Calculated properties

Tm(HCO₂)₃ (#160) by r2SCAN meta-GGA → electrons per atom (filled shells, O 2p) 4.7, band centre from the valence band top (filled shells, O 2p) -3.33 eV
CuAuSe₂S₂ (#11) by r2SCAN meta-GGA → energy above hull 49 meV/atom, cohesive energy 3.14 eV/atom, density 6.27 g/cm³, formation energy with spin-orbit coupling -0.097 eV/atom
Ca₈PdAu₅ (#82) by r2SCAN meta-GGA → elastic constant (C16) 0.3 GPa
BiAlTaO₆ (#149) by r2SCAN meta-GGA → quadrupole coupling size (Al) 0.771 MHz, highest NQR line (Al) 0.231 MHz, field gradient Vzz (Ta) 18.3 ×10²¹ V/m², field gradient's asymmetry (Ta) 0.00, quadrupole coupling size (Ta) 1404 MHz, highest NQR line (Ta) 301 MHz
CuHgMn₂O₆ (#12) by r2SCAN+U shifted to the HSE06 gap → calculated onset above band gap 0.82 eV, onset of direct absorption at 10 per μm 3.65 eV, direct absorption at 589 nm 0.00 per μm, efficiency of an ideal solar cell 0.5 μm thick by direct absorption 4.4 %
ZnVP2O7 (P-1) by HSE06 hybrid DFT → calculated least direct gap 3.19 eV
CsTl₂CdF₅ (#71) by r2SCAN meta-GGA → mean Bader basin volume (Cs) 35.3 Å³, mean Bader basin volume (Tl) 29.8 Å³, mean Bader basin volume (Cd) 13.6 Å³, mean Bader basin volume (F) 15.3 Å³
Tl3Mn2SbSe6 (C2/m) by r2SCAN+rVV10 → sizes of spin moments (with spin-orbit coupling, Mn) 4.15 μB, net spin moment (with spin-orbit coupling) 8.21 μB per formula unit
Ba₂Cd(BO₃)₂ (#12) by r2SCAN shifted to the HSE06 gap → onset of direct absorption at 1 per μm 5.70 eV, calculated onset above band gap 0.67 eV, onset of direct absorption at 10 per μm 6.76 eV, direct absorption at 589 nm 0.00 per μm, efficiency of an ideal solar cell 0.5 μm thick by direct absorption 0.0 %
FeSnF₄ (#14) by r2SCAN+U → energy above hull 102 meV/atom, density 4.94 g/cm³, formation energy with spin-orbit coupling -2.369 eV/atom
Ca2Ni2In (Cmmm) by r2SCAN meta-GGA → quadrupole coupling size (Ni) 3.77 MHz, highest NQR line (Ni) 1.92 MHz, field gradient Vzz (In) -14.9 ×10²¹ V/m², field gradient's asymmetry (In) 0.19, quadrupole coupling size (In) 278 MHz, highest NQR line (In) 46.2 MHz
OsBr₅Cl (#2) by HSE06 hybrid DFT → calculated least direct gap 0.79 eV
La₆Ge₂AsSe₃ (#12) by r2SCAN+rVV10 → energy of formation -1.83 eV/atom
NaPbBiS₃ (#11) by r2SCAN+rVV10 → nearest neighbours (Bi–S) 2.76 Å, nearest neighbours (Pb–S) 2.85 Å, nearest neighbours (Na–S) 2.89 Å
Y₈Rh₃Pt₂ (#65) by r2SCAN meta-GGA → states at Fermi level with spin-orbit coupling 0.73 per eV per atom, cohesive energy with spin-orbit coupling 5.36 eV/atom
GaSe₂ (#6) by r2SCAN+rVV10 → elastic constant (C44) 1.8 GPa, elastic constant (C55) 16.2 GPa, elastic constant (C66) 5.4 GPa, elastic constant (C15) 1.3 GPa, elastic constant (C25) -2.0 GPa, elastic constant (C35) -3.4 GPa
AlNb₃(PO₄)₆ (#146) by r2SCAN meta-GGA → field gradient Vzz (Al) 0.068 ×10²¹ V/m², field gradient's asymmetry (Al) 0.00, quadrupole coupling size (Al) 0.240 MHz, highest NQR line (Al) 0.072 MHz
WFe2B4 (Immm) by r2SCAN meta-GGA → states at the Fermi level 0.30 per eV per atom
TlFeTeO₆ (#163) by HSE06 hybrid DFT → calculated least direct gap 1.91 eV, calculated band gap with spin-orbit coupling 1.92 eV
RbNa3Ca4Cl12 (Im-3) by r2SCAN+rVV10 → energy of formation -2.55 eV/atom
Ca₂Cu₄Zn₃Ga (#115) by r2SCAN meta-GGA → states at the Fermi level 0.42 per eV per atom
Ag₉Ge₂O₈(NO₃) (#1) by r2SCAN + SOC → valence spin splitting 3 meV, conduction spin splitting 0.00 meV
C₃₂H₂₆N₂O₄ (#2) by r2SCAN+rVV10 → volume 8.5 Å³/atom; vs lab value: volume = 8.84 Å³/atom (150 K, diffraction)
Zr₂P (#65) by r2SCAN meta-GGA → nearest neighbours (Zr–P) 2.59 Å
Na₂PrErTe₄ (#10) by HSE06 hybrid DFT (remark: 4f levels left out) → calculated band gap 1.72 eV
RbCrP2O5S2 (C2) by r2SCAN meta-GGA → calculated band gap 2.60 eV
Rb₂TcI₂Cl₄ (#139) by HSE06 hybrid DFT → calculated least direct gap 2.61 eV
Zr₂V₃Mo (#166) by r2SCAN meta-GGA → electrons per atom (filled shells, Zr 4d) 3.1, band centre from the Fermi level (filled shells, Zr 4d) -1.31 eV, electrons per atom (filled shells, V 3d) 3.9, band centre from the Fermi level (filled shells, V 3d) -1.20 eV, electrons per atom (filled shells, Mo 4d) 5.6, band centre from the Fermi level (filled shells, Mo 4d) -1.86 eV
LaFeSi₂ (#166) by r2SCAN meta-GGA → energy of formation -0.54 eV/atom
Rb₂SrPb₂S₄ (#12) by r2SCAN+rVV10 → electron mass (along b) 0.20 m_e, electron mass (at 19° from c) 0.80 m_e, electron mass (at 19° from the normal to the bc plane) 3.2 m_e
Ag₇Al₃ (#12) by r2SCAN meta-GGA → energy of formation -0.03 eV/atom
Tl₃Sb₂AsTe₆ (#12) by r2SCAN+rVV10 shifted to the HSE06 gap → refractive index at long wavelengths 5.56, electronic permittivity 30.9, refractive index at 589 nm 5.82, birefringence at long wavelengths 0.178, birefringence at 589 nm 0.195, onset of direct absorption at 1 per μm 0.86 eV